Computed values

Ru2CuAl in I-4m2, no. 119 by DFT-PBEsol (remark: without LO-TO splitting) -> highest Γ-point phonon frequency 303 1/cm
TiTaSi2 in P4/mmm by DFT-PBEsol (remark: without LO-TO splitting) -> highest Γ-point phonon frequency 354 1/cm
AlGaP2 in P-4m2 by DFT-PBEsol (remark: without LO-TO splitting) -> highest Γ-point phonon frequency 434 1/cm
calcite-type cadmium carbonate by DFT-PBEsol (remark: without LO-TO splitting) -> highest Γ-point phonon frequency 1389 1/cm [expt.: highest zone-centre phonon 1393 cm⁻¹ (powder, Raman at ambient conditions)]
GaAlSb2 in P-4m2, no. 115 by PET-OMat-S (machine-learned potential) (remark: without LO-TO splitting) -> highest Γ-point phonon frequency 318 1/cm
antifluorite Rb2Te in Fm-3m by PET-OMAD-S (machine-learned potential) (remark: without LO-TO splitting) -> highest Γ-point phonon frequency 83 1/cm
ScYGaN3 in P3m1 by PET-OMat-S+D3(BJ) (machine-learned potential) (remark: without LO-TO splitting) -> highest Γ-point phonon frequency 617 1/cm
GaB2P3 in P3m1, no. 156 by DFT-PBEsol (remark: without LO-TO splitting) -> highest Γ-point phonon frequency 750 1/cm
sodium iodide in Fm-3m, no. 225, P = 1.5 GPa by DFT-PBEsol (remark: without LO-TO splitting) -> highest Γ-point phonon frequency 146 1/cm [expt.: NaI (Fm-3m): highest zone-centre phonon 115 cm⁻¹ (film, far-infrared transmission)]
Ca2N in R-3m, -1.5% biaxial strain in the (0001) plane by PET-OMAD-S (machine-learned potential) (remark: without LO-TO splitting) -> highest Γ-point phonon frequency 420 1/cm
CsCl-type MgPd by DFT (LDA) (remark: without LO-TO splitting) -> highest Γ-point phonon frequency 257 1/cm
L12 LaTl3 by DFT-PBEsol (remark: without LO-TO splitting) -> highest Γ-point phonon frequency 115 1/cm
B2 RuAl in Pm-3m by DFT-r2SCAN (remark: without LO-TO splitting) -> highest Γ-point phonon frequency 323 1/cm
beta-silver iodide in P6_3mc, no. 186, P = 1 GPa by DFT-PBEsol (remark: without LO-TO splitting) -> highest Γ-point phonon frequency 132 1/cm [expt.: AgI (P63mc): highest zone-centre phonon 112 cm⁻¹ (nanostructure, Raman scattering)]
NaYSe2 in R-3m, no. 166 by PET-OMAD-S (machine-learned potential) (remark: without LO-TO splitting) -> highest Γ-point phonon frequency 214 1/cm
B2 cobalt aluminide by DFT-r2SCAN (remark: without LO-TO splitting) -> highest Γ-point phonon frequency 348 1/cm
Ti2TaAl5 in P4/mmm, no. 123 by DFT-PBEsol (remark: without LO-TO splitting) -> highest Γ-point phonon frequency 336 1/cm
NbMoSi4 in Cmmm by DFT-PBEsol (remark: without LO-TO splitting) -> highest Γ-point phonon frequency 392 1/cm
TiW3Al2C2 in P3m1, no. 156 by DFT-r2SCAN (remark: without LO-TO splitting) -> highest Γ-point phonon frequency 692 1/cm
C15 NaPt2 in Fd-3m, no. 227 by DFT-PBEsol (remark: without LO-TO splitting) -> highest Γ-point phonon frequency 247 1/cm
antifluorite lithium sulfide in Fm-3m, no. 225, +3% biaxial strain parallel to (110) by PET-MAD-S 1.6 (machine-learned potential) (remark: without LO-TO splitting) -> highest Γ-point phonon frequency 364 1/cm [expt.: unstrained Li2S (Fm-3m): highest zone-centre phonon 373 cm⁻¹ (powder, Raman spectroscopy)]
Ir3Si in Pm-3m, no. 221 by MACE-MPA-0 (machine-learned potential) (remark: without LO-TO splitting) -> highest Γ-point phonon frequency 160 1/cm
TaHfC2 in P4/mmm, no. 123 by DFT (LDA) (remark: without LO-TO splitting) -> highest Γ-point phonon frequency 658 1/cm
TlI in Cmcm by DFT-PBEsol (remark: without LO-TO splitting) -> highest Γ-point phonon frequency 72 1/cm